First-principles data

Calculations on Ba3 Bi2 O9 Sr1 (P-3m1, trigonal) with r2SCAN yield a theoretical E_g^dir of 0.82 eV. Calculations on Heusler Co2FeGe with PBE yield a magnetization M of 1.41 μB per atom. Experiment gives it a saturation moment per atom of 1.385 μB (full-Heusler). With rev-vdW-DF2, we obtain for As2 O2 S1 (Pmn21, orthorhombic) a mean atomic volume of 18.7 Å3/atom. Calculations on B2 Gd1 Pt3 (P6/mmm, hexagonal) with r2SCAN yield a largest atom-resolved magnetic moment of 7.22 μB, a magnetisation μ_0M of 1.03 T, a magnitude of the spin polarization at the Fermi level of 21 % and an energy gain of the FM state over the most stable alternative spin configuration of 3 meV per magnetic atom. Calculations on Bi1 F6 Rb1 Sr1 (P-6, hexagonal) with r2SCAN yield a mean atomic volume of 15.4 Å3/atom. With PBEsol+DMFT at 600 K with a fixed double counting, we obtain for C1 Co1 Gd1 (P42/mmc, tetragonal) (double counting: fixed, kelvin: 600) a magnetic-ion contribution to the states at the poorer edge of the DMFT gap (0 if there is no gap or a wide band sets it) of 0.0 %. Calculations on Mg5NiZnSi3 (P3m1) (no spin) with r2SCAN yield a ρ of 2.94 g/cm^3, a cohesion energy of 2.94 eV/atom and an electronic density of states at the Fermi level N(E_F) of 0.164 per eV per atom. With r2SCAN, we obtain for LiRuF4 (P21/c) a ρ of 4.57 g/cm^3, an energy relative to competing phases of 34 meV/atom and a cohesion energy of 4.21 eV/atom.